DFT results

Q: What does MACE-MPA-0 (machine-learned potential) give for TaPd₆Zn in P4/mmm, no. 123?
A: The volume per atom is 15.4 Å³/atom.

Task: estimate the MS2 result for LiYS₂ in P3̄m1, no. 164.
Answer: volume per atom 20.5 Å³/atom

Task: estimate the r2SCAN result for CsGaS₂ in C2, no. 5.
Answer: volume per atom 35.2 Å³/atom
Experimentally, CsGaS2 (C2/c) has a volume of 30.83 Å³/atom (diffraction).

Q: What does PET-MAD-S 1.6 (machine-learned potential) give for Ir2In2B in Immm (remark: without LO-TO splitting)?
A: The highest phonon wavenumber at q = 0 (without LO–TO splitting) is 619 cm-1.

Q: What does vdW-DF-C09 give for Cd₂SnSiAs₄ in I4̄, no. 82?
A: The formation energy from the elements is -0.07 eV atom⁻¹.

Q: What does r2SCAN give for Sc3GaN4 in I4/mmm (at 7.5 GPa)?
A: The lattice parameter a is 4.420 Å, the lattice parameter c is 8.753 Å, the volumetric mass density is 5.061 g/cm³, the average distance from each atom to its closest neighbor is 2.179 Å, the d_min(N–first shell) is 2.156 Å and the largest N–ligand distance in the first coordination shell is 2.220 Å.

Task: estimate the vdW-DF result for Hf3STe5 in P3m1.
Answer: DOS within ~0.2 eV of EF 0.189 states/eV per atom

Task: estimate the PBEsol result for KRhF₆ in R3̄, no. 148 (at 10 GPa) (remark: without LO-TO splitting).
Answer: highest phonon wavenumber at q = 0 (without LO–TO splitting) 661 cm-1

Q: What does DD-r2SCANH give for In₂BiSbS₂ in Cm, no. 8?
A: The calculated band gap is 1.51 eV.

Task: estimate the r2SCAN result for BeHgCdSe₃ in Imm2, no. 44.
Answer: average electron effective mass 0.10 m_e

Task: estimate the WC result for Ba₂ZnAl₇ in P4̄m2, no. 115 (remark: doubtful).
Answer: DOS within ~0.2 eV of EF 0.331 states/eV per atom

Q: What does HSE06 give for Cu₂ZnSnSe₃Te in Cm, no. 8 (-2.4% biaxial strain in the (001) plane) (remark: doubtful)?
A: The calculated band gap is 0.61 eV.